At the GGA-PBEsol level, RuCu2Al6 (#65) shows an enthalpy of formation of -0.21 eV atom⁻¹.

At the r²SCAN level, RhCo (#166) shows a net magnetization of 1.35 μB/atom.

According to LDA, Ba2TaOsO6 (#123) (remark: doubtful) has a maximum atom-resolved spin moment of 0.002 μ_B.

At the r2SCAN+rVV10 level, HfZrS4 (P2/m) shows a calculated lowest direct bandgap of 1.194 eV.

In experiments on NbN (Fm-3m), the bulk modulus is 348 GPa. At the PET-OMAD-S (machine-learned potential) level, rock-salt niobium mononitride shows a B0 of 352 GPa.

At the PBE+D3(BJ) level, AlB3N4 (#44) (at 0.5 GPa) shows an atomic volume of 10.1 A^3/atom.

At the GFN1-xTB (tight binding) level, ordered Si0.5Ge0.5 (#8) shows an atomic volume of 23.1 A^3/atom.

At the GGA-PBE level, MgSn5O6 (#8) shows a lattice parameter a of 11.41 Å, a cell parameter along the b axis of 5.481 Å, a lattice parameter c of 7.411 Å, a ρ_calc of 5.263 g/cm3, an average distance from each atom to its closest neighbor of 2.141 Å and a conventional unit cell angle β of 103.7 °.

According to GGA-PBE, In4Al3GaS12 (R3) has an atomic volume of 20.1 A^3/atom.

At the MACE-MPA-0 (machine-learned potential) level, Ga4Al3N4Sb3 (Cm) (remark: doubtful: it relaxed to a cell whose proportions differ from the given one's by over 8%) shows a lowest Γ-point phonon frequency excluding acoustic modes (imaginary reported as negative) of 40.03 cm^-1.

When unstrained Cu2ZnSnSe4 (I-42m) is measured, the volume is 22.93 Å³/atom (diffraction). According to r²SCAN, stannite copper zinc tin selenide (-1.2% biaxial strain in the (001) plane) has an atomic volume of 22.9 A^3/atom.

At the PW91 level, hexagonal Mg2Ni (#180) (-2% uniaxial strain along [0001]) shows a calculated band gap of 0.00 eV.

At the LDA level, ordered YIn0.5Ga0.5O3 (#187) (+1.2% shear strain between [11-20] and [0001]) shows a directional harmonic mean hole mass ⟨1/mh*⟩⁻¹ of 1.183 m_e.

At the r²SCAN level, an ultrathin sheet of ordered Mo0.25W0.75Se2 (+2% biaxial strain in its plane) shows an ionisation energy of 5.49 eV.

According to GGA-PBEsol, PtPdSi2 (#11) has an enthalpy of formation of -0.69 eV atom⁻¹.

At the LDA level, Cd3ZnS4 (P3m1) (+1.2% biaxial strain in the (0001) plane) shows a perpendicular strain ε⊥ along the (0001) normal of -1.011 %.

According to GGA-PBEsol, ordered Cd0.5Zn0.5GeO3 (#146) has an atomic volume of 10.7 A^3/atom.

At the GGA-PBEsol level, ordered PbTe0.5S2.5 (#15) shows an average distance from the S site to the atoms in its nearest-neighbour shell of 2.408 Å.

At the GGA-PBE level, an ultrathin sheet of Bi4Sb2Te9 shows an electron affinity χ of 3.78 eV.

According to GGA-PBE, copper gallium disulfide (#156) (-3% biaxial strain in the (0001) plane, other dimensions held) (remark: doubtful) has a density of states within about 0.2 eV of the Fermi energy of 0.075 states/eV per atom.

According to GFN1-xTB (tight binding), PbGe7 (#25) has an atomic volume of 26.1 A^3/atom.

According to MACE-MPA-0+D3(BJ) (machine-learned potential), 1T-tin(IV) selenide (#164) (-2% biaxial strain in the (0001) plane) has a lowest Γ-point phonon frequency excluding acoustic modes (imaginary reported as negative) of 119.0 cm^-1.

According to rSCAN, manganese(II) selenide (#194) (remark: not the ground state) has a net magnetization of 2.22 μB/atom.

At the PBE0@PBE level, BC2P (P2221) (-3.6% uniaxial strain along [100]) shows a calculated band gap of 2.19 eV.